We ran TM on InLaS₂ (R3̄m) (external pressure of 1.5 GPa) and found that its hole mass (harmonic mean over directions) is 0.361 m_e.

When AlGaInSb₃ (Cm) ([001] axis strained uniaxially by +1.5%) is calculated with evGW0@r2SCAN, the calculated band gap is 1.1 eV.

We ran LDA (VWN) on InPt₂ (P6₃/mmc) (+2% isotropic strain within the (0001) plane) and found that its density of states within about 0.2 eV of the Fermi level is 0.393 states/eV per atom.

We ran r2SCAN on potassium uranate (I4/mmm) (+2% isotropic strain within the (100) plane) and found that its volume is 18 Å³ per atom. In experiments on unstrained K2UO4 (I4/mmm), the volume is 17.62 Å³/atom (diffraction).

We ran PBEsol on ordered TaMo₀.₅W₀.₅Co₄ (P4̄m2) and found that its refractive index at 589 nm is 2.567 and its refractive index at 193 nm is 1.240.

When CdPb4Te2Se3 (Cm) is calculated with MGGAC, the calculated band gap is 1.1 eV.

We ran HSE06+D3 on C₁₆H₂₄Cl₂N₂O₄ (P1̄) (+2% isotropic strain within the (001) plane) (remark: doubtful: two programs disagree under rVV10) and found that its lattice constant c is 10.12 Å. Experimentally, C16H24Cl2N2O4 (P-1) has a = 5.124, b = 8.706, c = 10.451 Å (on the paper's own axes).

When CuK₅Sb₂ (R3̄m) is calculated with r2SCAN (remark: doubtful), the hole mass (harmonic mean over directions) is 1.132 m_e.